DFT results

| Crystal | Space group | Case | Functional | Remark | Result | measured |
|---|---|---|---|---|---|---|
| B1 strontium monoxide | - | - | HSE06@PBE | - | calculated E$_g$^dir 5.127 eV | smallest direct gap = 5.79 eV (at X, at an unstated temperature, by optical measurements, on a single crystal) |
| ordered Hg$_{0.5}$Zn$_{0.5}$S | P3m1 | - | MACE-MPA-0+D3(BJ) (machine-learned potential) | without LO-TO splitting | highest optical phonon frequency at Γ 325 cm-1 | - |
| HInO$_2$ | Pmn2$_1$ | -1.2% biaxial strain parallel to (001) | PBE0@PBE | - | calculated E$_g$^dir 4.096 eV | HInO2 (Pmn21): optical gap = 3.7 eV (at an unstated temperature, by diffuse reflectance, on a powder) |
| BaMnPSb | I4/mmm | - | PBEsol | doubtful | density of electronic states g(E) within roughly 0.2 eV on either side of the Fermi level 0.396 states/eV per atom | - |
| ordered Hf$_{0.5}$Ti$_{0.5}$O$_2$ | P-4m2 | - | PBEsol | doubtful | CBM effective mass 1.02 m0 | - |
| bismuth sesquioxide | Fd-3m | - | r2SCAN+D3(BJ) | - | V/N 17.5 Å³ per atom | Bi2O3 (P-421c): volume = 16.88 Å³/atom (diffraction) |
| ordered CrCl$_{1.5}$I$_{1.5}$ | Amm2 | - | PBE | doubtful | CBM effective mass 1.50 m0 | - |
| hafnium(IV) oxide | - | freestanding sheet, +2.4% equibiaxial in-plane strain | PET-MAD-S 1.6 (machine-learned potential) | - | strain energy E$_s$ 21.53 meV atom⁻¹; mean in-plane 2D stress (positive = tensile) 4.547 N/m | - |
| monoclinic zirconium(IV) oxide | P2$_1$/c | under an applied pressure of 12 GPa | PBEsol | - | maximum first-shell bond length around oxygen 2.196 angstrom; volume strain ε$_V$ -7.682 % | - |
| GeLiO$_5$Ta | C2/c | +1.2% axial strain in the [010] direction | PBE | - | calculated E$_g$^dir 3.757 eV | - |
| Ba$_2$LaO$_6$Ru | P-1 | +2% axial strain in the [100] direction | LAK | - | largest atomic spin magnetic moment 2.111 μ_B; strain energy E$_s$ 0.362 meV atom⁻¹; uniaxial stress σ (positive in tension) 1.123 GPa | unstrained Ba2LaO6Ru (P-1): ordered moment = 1.96 μB (powder, for Ru, neutron diffraction) |
| RbH2PO4 | P21/m | - | PBE+D3(BJ) | doubtful: it includes the strain energy of another functional's geometry | E$_f$ -1.89 eV per atom | RbH2PO4 (I-42d): formation enthalpy = -1569.7 kJ/mol, or -2.0336 eV/atom (298 K) |
| BGaO$_2$S | Ima2 | shear strain of +2.4% between the [010] and [001] directions | AM05 | - | CBM effective mass 0.36 m0 | - |
| CaGeHNi | P4/nmm | - | LDA | - | density of electronic states g(E) within roughly 0.2 eV on either side of the Fermi level 0.358 states/eV per atom | - |
| Mg$_3$NiO$_4$ | Pm-3m | - | PBEsol | - | total magnetic moment per atom 0.00 μ_B/atom | - |
| Nb4SeTe7 | Pm | - | rev-vdW-DF2 | - | E$_f$ -0.48 eV per atom | - |
| HTaO3 | R-3c | - | r2SCAN | - | maximum phonon frequency at Γ (simulation cell) 1307 cm-1 | - |
| NbO$_8$Ti$_2$V | Cm | - | PBEsol | - | lattice constant a 12.33 angstrom; unit cell dimension b 3.779 angstrom; length of lattice vector c 6.563 angstrom; density ρ 4.175 g/cm3; ⟨d$_{NN}$⟩ 1.862 angstrom; conventional unit-cell parameter β 107.1 degrees | - |
| lead zirconate titanate 50/50 | Pmm2 | +4.5% biaxial strain parallel to (001) | SevenNet-0 (machine-learned potential) | - | average in-plane stress (tensile positive) 2.954 GPa | - |
| Nb$_2$Si$_6$Ti | C222 | - | PET-OMAD-S (machine-learned potential) | - | V/N 14.2 Å³ per atom | - |
| ordered W$_{0.5}$Mo$_{0.5}$ | Cmmm | - | PBE | - | lowest zone-centre optic mode frequency (negative when imaginary) 138.4 cm-1 | - |
| AlC$_2$Mn$_6$Ni | P4/mmm | - | r2SCAN | - | calculated E$_{gap}$ 0.00 eV | - |
| lithium hexafluoromanganate(IV) | P-3m1 | -2% biaxial strain parallel to (0001) | PBEsol | - | total magnetic moment per atom 0.33 μ_B/atom | - |
| Ce4AuPdCu2 | Pmmm | - | PBE | - | maximum first-shell bond length around palladium 3.243 angstrom | - |
| GePt$_6$SiSn | P-6 | - | PBE | - | density of electronic states g(E) within roughly 0.2 eV on either side of the Fermi level 0.194 states/eV per atom | - |
| HfO$_8$Si$_2$Sn | I-4m2 | +2% biaxial strain parallel to (110) | PBE | - | calculated E$_{gap}$ 2.53 eV | - |
| AlB$_2$Cu$_2$ | Cmmm | - | SevenNet-l3i5 (machine-learned potential) | without LO-TO splitting | highest optical phonon frequency at Γ 934 cm-1 | - |
| B$_2$FePd$_3$ | Fmm2 | - | SevenNet-l3i5 (machine-learned potential) | not the ground state | E$_f$ -0.12 eV per atom | - |
| ordered Cd$_{0.5}$Zn$_{0.5}$Te | P-4m2 | -0.8% axial strain in the [001] direction | Stillinger-Weber (force field) | - | strain energy E$_s$ 0.273 meV atom⁻¹; uniaxial stress σ (positive in tension) -0.349 GPa | - |
| Ca2SnSb | Amm2 | - | PBEsol | - | V/N 28.9 Å³ per atom | - |
| Nb$_2$Si$_8$TaZr | C222 | +3.6% biaxial strain parallel to (001) | r2SCAN | - | lattice constant a 5.037 angstrom; unit cell dimension b 9.034 angstrom; length of lattice vector c 8.354 angstrom; density ρ 5.964 g/cm3; ⟨d$_{NN}$⟩ 2.610 angstrom; min. Zr–1NN distance 2.710 angstrom | - |
| Co3Ni5Si8 | Pm | +2% uniaxial strain along [001] | PBE | - | density of electronic states g(E) within roughly 0.4 eV on either side of the Fermi level 0.352 states/eV per atom; strain energy E$_s$ 2.168 meV atom⁻¹; uniaxial stress σ (positive in tension) 3.259 GPa | - |